hybrid DFT (HSE06) predicts that AlBN2 [P3m1] (-3% biaxial strain in the (0001) plane) has a computed minimum direct band gap of 6.478 eV.
MACE-MPA-0 (machine-learned potential) gives LiCaMg2 [P4/mmm] a volume per atom of 26 Å³/atom.
DFT (r2SCAN) predicts that cotunnite (PbCl2) [Pnma] (+0.8% uniaxial strain along [100]) has an energy relative to the unstrained structure of 0.144 meV/atom and a uniaxial tensile stress (negative in compression) of 0.221 GPa.
DFT (r2SCAN) predicts that hcp scandium [P6_3/mmc] ((10-10) plane strained biaxially by +2.25%, remaining dimensions unchanged) has an average DOS within approximately ±0.2 eV of the Fermi level of 2.044 states/eV per atom, a Fermi-surface average of vF of 2.237 10⁵ m/s, an energy relative to the unstrained structure of 9.969 meV/atom and an average in-plane stress (tensile positive) of 2.629 GPa.
DFT-PBEsol predicts that GeMoCSn [Pmm2] has a volume per atom of 19 Å³/atom.
PBE+D3 predicts that ordered InTe0.25Se0.25S0.5 [P3m1] (remark: without LO-TO splitting) has a highest Γ-point phonon frequency of 253 cm-1.
GFN1-xTB (tight binding) predicts that ordered MoS1.5Se0.5 [C2/m] (ε_biax = +1.6% in the (100) plane) has an orientationally averaged effective hole mass (harmonic average) of 1.216 mₑ.
DFT-PBEsol gives fluorite-type magnesium fluoride [Fm-3m] a calculated density of 3.444 g/cm^3, a mean nearest-neighbor separation of 2.137 angstrom, a cell length a of 4.934 angstrom and an average nearest-neighbor distance at the 8-coordinate Mg site of 2.137 angstrom. In experiments on MgF2 (P42/mnm), the density is 3.127 g/cm³ (298 K).
DFT (LDA) gives Cu2Cl3 [R-3c] a net spin moment of 0.1 Bohr magnetons per atom.
DFT-PBE predicts that GeZr2O6 [C2] has a computed minimum direct band gap of 4.628 eV.
DFT-PBEsol gives a sheet of ScBiSb2Te6 (+0.5% biaxial strain in its plane) a computed energy gap of 0.8 eV.
DFT (LDA) predicts that Sr2TiMnO6 [P4/mmm] (P4/mmm configuration, 33% heteroatomic pairs) has a max. atomic spin moment ms of 2.489 μB and an energy relative to the Fm-3m ordering of 31.66 meV/atom.
DFT-PBE predicts that a sheet of ordered GeTe0.5Se0.5 (uniaxially strained by +2% along a shortest lattice vector) has an orientationally averaged effective hole mass (harmonic average) of 0.272 mₑ, an energy relative to the unstrained structure of 1.806 meV/atom and a uniaxial stress (tension positive) of 0.671 N/m.
DFT (LDA) predicts that YSb3Te6 [R3m] (remark: doubtful: it includes the strain energy of another functional's geometry) has a formation energy from the elements of -0.4 eV per atom.
PET-OMat-S (machine-learned potential) gives TiTaNbMo3 [Cmm2] a volume per atom of 17 Å³/atom.
DFT-PBEsol gives calcium copper oxychloride (Ca2CuO2Cl2) [I4/mmm] a formation energy from the elements of -2.1 eV per atom.
PET-OMAD-S (machine-learned potential) predicts that ZnO [F-43m] has a volume per atom of 12 Å³/atom. Measurements on ZnO (P63mc) find a volume of 11.90 Å³/atom (293 K, diffraction).
SevenNet-0 (machine-learned potential) predicts that Ta2W3 [Fmmm] ((010) plane strained biaxially by +2.4%, remaining dimensions unchanged) has an energy relative to the unstrained structure of 29.44 meV/atom and an average in-plane stress (tensile positive) of 10.99 GPa.
DFT (LDA) predicts that CdSnSe2 [P-6m2] (remark: without LO-TO splitting) has a highest Γ-point phonon frequency of 169 cm-1.
SevenNet-0 (machine-learned potential) gives Ba2MnReSb4 [I-4m2] (-0.75% uniaxial strain along [110]) a volume per atom of 30 Å³/atom.
GFN1-xTB (tight binding) predicts that Ge3Si5 [Cm] (+3% uniaxial strain along [100]) has an energy relative to the unstrained structure of 7.384 meV/atom and a uniaxial tensile stress (negative in compression) of 3.435 GPa.
DFT (r2SCAN) predicts that LaNdCuO4 [I4mm] (remark: doubtful: it includes the strain energy of another functional's geometry) has a formation energy from the elements of -2.8 eV per atom.
GFN1-xTB (tight binding) gives C7Si5 [C2] a Hill-averaged shear modulus GH of 136.7 GPa, a Young's modulus (Voigt–Reuss–Hill average) of 340.6 GPa, a Poisson's ratio (Hill) of 0.246, a Vickers hardness HV from an empirical formula of 20.65 GPa, a longitudinal sound speed in the polycrystalline material of 11.62 km s⁻¹ and a speed of sound (shear waves, polycrystal) of 6.745 km s⁻¹.
WC predicts that Ga2NAs [Cm] has an average DOS within approximately ±0.4 eV of the Fermi level of 0.072 states/eV per atom.
DFT (r2SCAN) gives thortveitite (scandium disilicate) (remark: doubtful: it includes the strain energy of another functional's geometry) a formation energy from the elements of -3.5 eV per atom.
DFT-PBE predicts that K3NaS2O8 [P-3m1] has an average electron effective mass of 0.52 mₑ.
DFT (LDA) predicts that Cd2Mn3O8 [C2/m] ((010) plane strained biaxially by +3%, remaining dimensions unchanged) (remark: doubtful) has an energy relative to the unstrained structure of 21.71 meV/atom.
DFT-PBEsol gives Ag3NbSe4 [P-43m] a cell length a of 6.082 angstrom, a calculated density of 5.406 g/cm^3 and a mean nearest-neighbor separation of 2.518 angstrom.
HSE06@PBE gives K2ClBr [R-3m] (+3% uniaxial strain along [11-20], other dimensions held) a computed minimum direct band gap of 5.527 eV.
PBE+U predicts that KFeTe2 [C2/c] (+3% biaxial strain in the (010) plane) (remark: doubtful: it includes the strain energy of another functional's geometry) has an energy relative to the unstrained structure of -10.70 meV/atom.
PET-MAD-S 1.6 (machine-learned potential) gives ordered In0.25Ga0.5Al0.25As [R3m] (uniaxially strained by -1% along [0001]) an energy relative to the unstrained structure of 0.864 meV/atom and a uniaxial tensile stress (negative in compression) of -1.163 GPa.
DFT-PBE gives aluminum nitride (AlN) (uniaxially strained by +0.8% along [0001]) a cell length a of 3.131 angstrom, a lattice parameter c of 5.068 angstrom, a calculated density of 3.163 g/cm^3, a mean nearest-neighbor separation of 1.908 angstrom, a shortest N nearest-neighbour distance of 1.908 angstrom and a first-shell N bond distance (max.) of 1.925 angstrom. Experiment gives unstrained AlN (P63mc) a = 3.11, c = 4.982 Å (fully relaxed). Experiment gives unstrained AlN (hexagonal, P63mc) a density of 3.25 g/cm³ (293 K).